Calculated properties

With RPBE, we obtain for Ba2HfZrO6 [P4/mmm] a calculated widest band gap in the vicinity of the Fermi level of 3.218 eV and a calculated electronic gap between occupied and empty levels of 3.218 eV.
With HSE06@PBE, we obtain for LiHS [Pmc21] a calculated widest band gap in the vicinity of the Fermi level of 4.621 eV and a calculated electronic gap between occupied and empty levels of 4.621 eV.
Calculations on a C atom occupying a N lattice site in ordered Sc0.25In0.75N [P-43m] (sublattice concentration 1/16) with DFT (LDA) (remark: doubtful) yield a calculated widest band gap in the vicinity of the Fermi level of 0.466 eV.
Calculations on a Mn atom occupying a Li lattice site (2-fold site) in Li3N [P6/mmm] (+1% biaxial strain in the (0001) plane, 1/24 doping) with hybrid DFT (HSE06) yield a calculated widest band gap in the vicinity of the Fermi level of 0.982 eV, a calculated electronic gap between occupied and empty levels of 0.982 eV, a net magnetic moment of the simulation cell (spin only) of 4 μ_B and a largest single-site spin moment (m_max) of 3.795 μ_B. When undoped Li3N (P6/mmm) is measured, the band gap is 2.2 eV (300 K).
With PBEsol0, we obtain for ordered Li2S0.5Se0.5 [R-3m] a calculated widest band gap in the vicinity of the Fermi level of 4.476 eV and a calculated electronic gap between occupied and empty levels of 4.476 eV.
Calculations on a neutral Se-site vacancy (next to 3 Ge) in ordered Sn0.5Ge0.5Se [Pmn21] (32-atom simulation cell) with rVV10 yield a calculated widest band gap in the vicinity of the Fermi level of 0.328 eV and a calculated electronic gap between occupied and empty levels of 0.328 eV.
Calculations on an O atom occupying a F lattice site in tetragonal CsHF2 (sublattice concentration 1/16) with revPBE+D3(BJ) yield a calculated widest band gap in the vicinity of the Fermi level of 4.643 eV and a calculated electronic gap between occupied and empty levels of 1.154 eV.
With hybrid DFT (HSE06), we obtain for a Ge atom occupying a Ti lattice site in rutile TiO2 (sublattice concentration 1/8) a calculated widest band gap in the vicinity of the Fermi level of 3.305 eV and a calculated electronic gap between occupied and empty levels of 3.305 eV. Experiment gives undoped TiO2 (rutile, P42/mnm) a band gap of 3.03 eV.
With DFT (r2SCAN), we obtain for a neutral S-site vacancy (next to 4 Cd) in MgCd5S3Te3 [Pm] (24-atom simulation cell) a calculated widest band gap in the vicinity of the Fermi level of 1.396 eV and a calculated electronic gap between occupied and empty levels of 1.396 eV.
Calculations on NaInOS [Pmm2] with HSE06@PBE yield a calculated widest band gap in the vicinity of the Fermi level of 1.079 eV and a calculated electronic gap between occupied and empty levels of 1.079 eV.
Calculations on neutral interstitial F in TiNF [I41md] (30-atom simulation cell) with SCAN yield a calculated widest band gap in the vicinity of the Fermi level of 2.066 eV and a calculated electronic gap between occupied and empty levels of 0.000 eV.
With DFT (PBEsol), we obtain for Ga5AlAs6 [Cm] a calculated widest band gap in the vicinity of the Fermi level of 0.394 eV and a calculated electronic gap between occupied and empty levels of 0.394 eV.
With PBE+D3(BJ), we obtain for a neutral Se-site vacancy (site 1 of 2) in gamma-InSe [R3m] (28-atom simulation cell) a calculated widest band gap in the vicinity of the Fermi level of 0.603 eV and a calculated electronic gap between occupied and empty levels of 0.603 eV. Experimentally, undoped InSe (rhombohedral, R3m) has a band gap of 1.32 eV (indirect).
With HSE06@PBE, we obtain for Sr2NBr [R-3m] a calculated widest band gap in the vicinity of the Fermi level of 2.912 eV and a calculated electronic gap between occupied and empty levels of 2.912 eV.
Calculations on an As atom occupying an O lattice site in corundum-type Ga2O3 (8.33% As doping) with TPSS yield a calculated widest band gap in the vicinity of the Fermi level of 0.612 eV and a calculated electronic gap between occupied and empty levels of 0.240 eV. Experiment gives undoped Ga2O3 (α, corundum, R-3c) a band gap of 5.1 eV.
With DFT (r2SCAN), we obtain for La substituting for Th in ThPtSn [F-43m] (1 in 8) a calculated widest band gap in the vicinity of the Fermi level of 0.826 eV and a calculated electronic gap between occupied and empty levels of 0.000 eV.
Calculations on As substituting for S in a sheet of Cu2WS4 (12.5% As) with HSE03 yield a calculated widest band gap in the vicinity of the Fermi level of 1.101 eV, a calculated electronic gap between occupied and empty levels of 0.605 eV, a net magnetic moment of the simulation cell (spin only) of 1 μ_B and a largest single-site spin moment (m_max) of 0.257 μ_B.
Calculations on a Se atom occupying a S lattice site in CaLa2S4 [I-42d] (sublattice concentration 1/16) with DFT (PBEsol) yield a calculated widest band gap in the vicinity of the Fermi level of 1.853 eV and a calculated electronic gap between occupied and empty levels of 1.853 eV. When undoped CaLa2S4 (Th3P4 type, I-43d) is measured, the band gap is 2.7 eV (powder).
With HSE06@PBE, we obtain for PbCdSSe [R3m] a calculated widest band gap in the vicinity of the Fermi level of 1.250 eV and a calculated electronic gap between occupied and empty levels of 1.250 eV.
With PBE+rVV10L, we obtain for ordered In0.75Ga0.25Te0.25Se0.75 [P3m1] a calculated widest band gap in the vicinity of the Fermi level of 0.234 eV and a calculated electronic gap between occupied and empty levels of 0.234 eV.
With rSCAN, we obtain for ordered WS1.5Se0.5 [P3m1] a calculated widest band gap in the vicinity of the Fermi level of 0.916 eV and a calculated electronic gap between occupied and empty levels of 0.916 eV.
Calculations on a C atom occupying a N lattice site (site 1 of 2) in Sc2GaN3 [Immm] (sublattice concentration 1/15) with PW91 yield a calculated widest band gap in the vicinity of the Fermi level of 0.625 eV and a calculated electronic gap between occupied and empty levels of 0.000 eV.
With HSE06@PBE, we obtain for a Sb atom occupying a Se lattice site in defect chalcopyrite HgGa2Se4 [I-4] (sublattice concentration 1/20) a calculated widest band gap in the vicinity of the Fermi level of 0.800 eV, a calculated electronic gap between occupied and empty levels of 0.800 eV, a net magnetic moment of the simulation cell (spin only) of 1 μ_B and a largest single-site spin moment (m_max) of 0.239 μ_B. Experimentally, undoped HgGa2Se4 (I-4) has a band gap of 1.95 eV.
Calculations on ordered Si0.5Ge0.5 [C2/c] with optB88-vdW yield a calculated widest band gap in the vicinity of the Fermi level of 0.641 eV and a calculated electronic gap between occupied and empty levels of 0.641 eV. Experiment gives Si0.5Ge0.5 (alloy, amorphous) an optical gap of 1.45 eV (film, hydrogenated a-Si,Ge:H, about 50 at.% Ge, glow discharge, Tauc plot).
With DFT (PBEsol), we obtain for an As atom occupying a S lattice site (site 2 of 4) in ordered Mg0.25Zn0.75S [P3m1] (25% As doping) a calculated widest band gap in the vicinity of the Fermi level of 0.405 eV and a calculated electronic gap between occupied and empty levels of 0.000 eV. In experiments on Mg0.25Zn0.75S (alloy, P63mc), the band gap is 3.95 eV (film, 300 K, optical transmission).
Calculations on an As atom occupying a P lattice site in TaPO5 [C2/c] (sublattice concentration 1/4) with DFT (r2SCAN) yield a calculated widest band gap in the vicinity of the Fermi level of 4.161 eV and a calculated electronic gap between occupied and empty levels of 4.161 eV.
Calculations on tetragonal HfO2 (ε_biaxial = -3%, strain plane (001)) with hybrid DFT (HSE06) yield a calculated widest band gap in the vicinity of the Fermi level of 6.373 eV and a calculated electronic gap between occupied and empty levels of 6.373 eV. In experiments on HfO2 (phase not stated), the band gap is 6.0 eV (gate dielectric).
With PBE0@PBE, we obtain for a N atom occupying an O lattice site (site 1 of 3) in Ta2O5 [C2/m] (5% N doping) (remark: doubtful) a calculated widest band gap in the vicinity of the Fermi level of 2.598 eV. When undoped Ta2O5 (phase not stated) is measured, the band gap is 4.0 eV (approximate).
Calculations on a neutral O-site vacancy (next to 1 Al, 2 Ga and 3 Li) in Li3GaAl2O6 [C2/m] (36-atom simulation cell) with HSE06@PBE yield a calculated widest band gap in the vicinity of the Fermi level of 4.386 eV and a calculated electronic gap between occupied and empty levels of 4.386 eV.
Calculations on HfSeS [Cm] with PBE0 (remark: doubtful: the step to a band edge, which was taken from another method's bands, may not hold here) yield a calculated widest band gap in the vicinity of the Fermi level of 1.961 eV and a calculated electronic gap between occupied and empty levels of 1.961 eV.
Calculations on ZnGeN2 [R-3m] with hybrid DFT (HSE06) yield a calculated widest band gap in the vicinity of the Fermi level of 2.054 eV and a calculated electronic gap between occupied and empty levels of 2.054 eV. As measured, ZnGeN2 (beta-NaFeO2-type orthorhombic, Pna21) has a band gap of 3.4 eV (powder, UV-vis diffuse reflectance).
Calculations on ordered Cd0.25Mg0.75F2 [C2/m] with HSE06@PBE yield a calculated widest band gap in the vicinity of the Fermi level of 7.502 eV and a calculated electronic gap between occupied and empty levels of 7.502 eV.